DFT results

According to r2SCAN meta-GGA, cadmoselite (CdSe) (biaxially strained by +2.4% in the (0001) plane) (remark: without LO-TO splitting) has a maximum zone-center phonon frequency (no LO-TO splitting) of 181 cm⁻¹. According to DFT (PBEsol), hexagonal diamond Si (biaxially strained by +1% in the (10-10) plane) (remark: without LO-TO splitting) has a maximum zone-center phonon frequency (no LO-TO splitting) of 499 cm⁻¹. In the lab, unstrained Si (4-layer polytype, P63/mmc) shows a highest zone-centre phonon of 516 cm⁻¹ (powder, Raman at room temperature). At the SevenNet-l3i5 (machine-learned potential) level, NiAgSn8 (C222) (remark: without LO-TO splitting) shows a maximum zone-center phonon frequency (no LO-TO splitting) of 139 cm⁻¹. At the PET-OMat-S (machine-learned potential) level, MnCoAlSi (F-43m) (remark: without LO-TO splitting) shows a maximum zone-center phonon frequency (no LO-TO splitting) of 361 cm⁻¹. At the PET-OMat-S (machine-learned potential) level, Pd2Au3Bi2Si3 (P2/m) (remark: doubtful: it relaxed to a cell whose proportions differ from the given one's by over 8%; without LO-TO splitting) shows a maximum zone-center phonon frequency (no LO-TO splitting) of 309 cm⁻¹. According to rigid-ion Morse (force field), ordered Sn0.5Ge0.5O2 (Cmmm) (under biaxial strain of +2% in the (001) plane, other dimensions fixed) (remark: without LO-TO splitting) has a maximum zone-center phonon frequency (no LO-TO splitting) of 860 cm⁻¹. According to PET-OMAD-S (machine-learned potential), ordered Ga0.75Al0.25P (P-4m2) (remark: without LO-TO splitting) has a maximum zone-center phonon frequency (no LO-TO splitting) of 444 cm⁻¹. According to PW91, InTaO2 (P-6m2) (remark: without LO-TO splitting) has a maximum zone-center phonon frequency (no LO-TO splitting) of 572 cm⁻¹. At the rigid-ion Morse (force field) level, Zn4SnSiO8 (I-4) (remark: without LO-TO splitting) shows a maximum zone-center phonon frequency (no LO-TO splitting) of 846 cm⁻¹. According to DFT (PBEsol), NaCl-type YbSe (biaxially strained by +2% in the (001) plane) (remark: without LO-TO splitting) has a maximum zone-center phonon frequency (no LO-TO splitting) of 145 cm⁻¹. According to BKS (force field), α-quartz SiO2 (P3221) (+2% biaxial strain in the (0001) plane) (remark: without LO-TO splitting) has a maximum zone-center phonon frequency (no LO-TO splitting) of 1227 cm⁻¹. Experiment gives unstrained SiO2 (P3221) a highest zone-centre phonon of 1157 cm⁻¹ (1.5 K, infrared reflectivity fit). At the PET-OMat-S (machine-learned potential) level, Pt5CoAl6 (Cmmm) (remark: without LO-TO splitting) shows a maximum zone-center phonon frequency (no LO-TO splitting) of 375 cm⁻¹. At the Stillinger-Weber (force field) level, ZnCd2SeTe2 (Imm2) (remark: without LO-TO splitting) shows a maximum zone-center phonon frequency (no LO-TO splitting) of 290 cm⁻¹. According to SevenNet-0 (machine-learned potential), Cu3Co5Fe2 (P3m1) (remark: without LO-TO splitting) has a maximum zone-center phonon frequency (no LO-TO splitting) of 324 cm⁻¹. At the PET-OMat-S (machine-learned potential) level, Ag3Mn (Pmm2) (remark: without LO-TO splitting) shows a maximum zone-center phonon frequency (no LO-TO splitting) of 174 cm⁻¹. At the PET-MAD-S 1.6 (machine-learned potential) level, Na4PNI2 (P3m1) (remark: without LO-TO splitting) shows a maximum zone-center phonon frequency (no LO-TO splitting) of 1015 cm⁻¹.